Computed values

When In2Zn2S5 (R3m) is measured, a = 3.85, c = 46.27 Å (IIIa, 300 K). When In2Zn2S5 (R3m) is calculated with LAK, the lattice constant a is 3.938 Å and the lattice constant c is 46.194 Å.

Experiment gives PbO (P4/nmm) a = 3.98, c = 5.023 Å (α-PbO litharge, tetragonal). When PbO (P4/nmm) is calculated with DFT-PBEsol, the lattice constant a is 3.987 Å and the lattice constant c is 5.088 Å.

Experimentally, Sn2Ga2S5 (Pna21) has a = 12.41, b = 6.22, c = 10.88 Å (diffraction, on the paper's own axes). When Sn2Ga2S5 (Pna21) is calculated with RPBE, the lattice constant a is 13.061 Å, the lattice constant b is 6.601 Å and the lattice constant c is 11.295 Å.

When K4Si23 (Pm-3n) is measured, a = 10.3 Å (diffraction). When K4Si23 (Pm-3n) is calculated with vdW-DF-cx, the lattice constant a is 10.284 Å.

In the lab, MgBr2 (P-3m1) shows a = 3.818, c = 6.202 Å (hexagonal). When MgBr2 (P-3m1) is calculated with vdW-DF-cx, the lattice constant a is 3.838 Å and the lattice constant c is 6.321 Å.

When In2La2BaS7 (Pbam) is calculated with revTPSS, the lattice constant a is 11.623 Å, the lattice constant b is 12.364 Å and the lattice constant c is 4.088 Å.

We ran LAK on Rb2CO3 (P21/c) and found that its lattice constant a is 5.867 Å, its lattice constant b is 10.162 Å, its lattice constant c is 7.119 Å and its cell angle β is 99.00 degrees.

Experiment gives CsGeI3 (R3m) a = 8.358, c = 10.61 Å (293 K, diffraction). When rhombohedral CsGeI3 is calculated with MS2, the lattice constant a is 8.373 Å and the lattice constant c is 10.517 Å.

Measurements on Cu3BiS3 (P212121) find a = 6.716, b = 7.723, c = 10.395 Å (diffraction, on the paper's own axes). When wittichenite Cu3BiS3 is calculated with LAK, the lattice constant a is 6.945 Å, the lattice constant b is 8.055 Å and the lattice constant c is 10.512 Å.

Experimentally, URu2Si2 (I4/mmm) has a = 4.129, c = 9.575 Å (diffraction). When URu2Si2 (I4/mmm) is calculated with DFT (LDA), the lattice constant a is 4.072 Å and the lattice constant c is 9.406 Å.

Measurements on MnCl2 (R-3m) find a = 3.709, c = 17.59 Å (CdCl2 type, 298 K). When scacchite (MnCl2) (R-3m) is calculated with optB86b-vdW, the lattice constant a is 3.647 Å and the lattice constant c is 17.493 Å.

As measured, Ca (Fm-3m) has a = 5.56 Å (fcc, X-ray diffraction). We ran DFT (r2SCAN) on fcc Ca and found that its lattice constant a is 5.564 Å.